Computed values

Calculations on Mg2AsN3 (Cmc21) with PET-OMat-S (machine-learned potential) (remark: without LO-TO splitting) yield a highest phonon wavenumber at q = 0 (without LO–TO splitting) of 799 cm⁻¹.
Calculations on Cr3Ru (Cmcm) with MS1 (remark: doubtful) yield a density of states within about 0.2 eV of the Fermi energy of 0.666 states/eV per atom, an electron spin polarization in an energy window around E_F of 54.06 % and a largest single-site spin moment (m_max) of 1.759 μ_B.
Calculations on Zr2Ta3Cr (R-3m) ([1-100] axis strained uniaxially by +1.2%) with HSE yield a computed electronic band gap of 0.0 eV.
With GFN1-xTB (tight binding), we obtain for Ag4Cl2IBr (I-4) a direction-averaged hole mass m_h (harmonic mean) of 1.261 m_0.
With r2SCAN+rVV10, we obtain for MnSe (P-3m1) ((0001) plane strained biaxially by +2%) a cell parameter a of 4.300 Å, a c lattice constant of 6.188 Å, a density ρ of 4.489 g/cm3, an average nearest-neighbour interatomic distance of 2.546 Å, a minimum first-shell coordination distance d_min of Mn of 2.546 Å and a distance from manganese to the furthest atom in its first coordination sphere of 3.131 Å. Experiment gives MnSe (P-3m1) a = 4.3 Å (film, 1 layer, low-temperature STM). Experiment gives unstrained MnSe (Fm-3m) a density of 5.55 g/cm³ (288 K).
With PBEsol+DMFT, we obtain for CoFe (R-3m) a largest lasting magnetic moment of any d shell in the paramagnetic regime of 1.397 μ_B, a maximum short-time (τ = 0) d-shell moment of 2.217 μ_B and a m*/m_band of 2.550.
With r²SCAN, we obtain for Na2Li2MgZnTe4 (Cm) ([010] axis strained uniaxially by +3.6%) an electron band mass of 0.20 m_0.
With HSEsol, we obtain for CsCl-type RhAl a density of states within about 0.2 eV of the Fermi energy of 0.169 states/eV per atom and a mean Fermi velocity ⟨v_F⟩ of 8.351 10⁵ m/s.
Calculations on cubic double perovskite Sr2CrTaO6 (spins antiparallel between neighbouring (001) planes) with GGA-PBEsol yield a largest single-site spin moment (m_max) of 2.558 μ_B and an energy relative to the FM-initialized state of -76.25 meV per Cr atom.
Calculations on Co5AlCu (I4mm) (+1.6% (001) biaxial strain, out-of-plane dimension fixed) with r²SCAN yield a magnetic moment of 1.2 μ_B/atom.
With rVV10, we obtain for C8H12N4 (P-1) an electron band mass of 3.47 m_0.
Calculations on LuVPO (Pmma) (-1% biaxial strain in the (100) plane) with HSEsol yield a magnetic moment of 0.0 μ_B/atom.
Calculations on WCoNi6 (P4/mmm) with r2SCAN-L yield a density of states within about 0.2 eV of the Fermi energy of 0.702 states/eV per atom, an electron spin polarization in an energy window around E_F of -31.79 % and a largest single-site spin moment (m_max) of 1.888 μ_B.
With TPSS, we obtain for Cu3Au-type Ni3In (shear strain of +3.6% between the [110] and [001] directions) a density of states within about 0.2 eV of the Fermi energy of 0.876 states/eV per atom, a mean Fermi velocity ⟨v_F⟩ of 2.576 10⁵ m/s, an electron spin polarization in an energy window around E_F of -58.33 %, a largest single-site spin moment (m_max) of 0.279 μ_B, a strain energy per atom of 5.687 meV per atom and a shearing stress of 4.017 GPa.
With PET-OMAD-S+D3(BJ) (machine-learned potential), we obtain for CdGaAlSe2TeS (P1) a lowest ω_opt(Γ) (< 0 if imaginary) of 36.01 cm⁻¹.
Calculations on Cs4RbKBi2 (P-6m2) with N12 yield a density of states within about 0.4 eV of the Fermi energy of 0.854 states/eV per atom.
With HSE06+BSE, we obtain for La3LuSc2O9 (P3m1) (-3% biaxial strain in the (0001) plane, other dimensions held) a n_BSE(589 nm) of 2.199.
With HSE06+D3, we obtain for thiourea (CH4N2S) phase VI (Pnma) (under an applied pressure of 4 GPa) an electron band mass of 1.48 m_0.
With PET-OMat-S (machine-learned potential), we obtain for Nb5V2 (R-3m) an atomic volume of 17 A^3/atom.
With rev-vdW-DF2, we obtain for MnRuCl6 (C2/m) a formation energy from the elements of -0.8 eV per atom.
With r²SCAN, we obtain for W4GeC (P2/c) a density of states within about 0.4 eV of the Fermi energy of 0.477 states/eV per atom.
Calculations on InGeP (R3m) with r²SCAN (remark: doubtful) yield a density ρ of 5.229 g/cm3 and a minimum pair distance r_min around In sites of 3.139 Å.
With GGA-PBEsol, we obtain for Mg6GaAl (P4/mmm) a lowest ω_opt(Γ) (< 0 if imaginary) of 103.2 cm⁻¹.
Calculations on NiPt5Zn4 (P4/mmm) with GGA-PBEsol yield a magnetic moment of 0.1 μ_B/atom.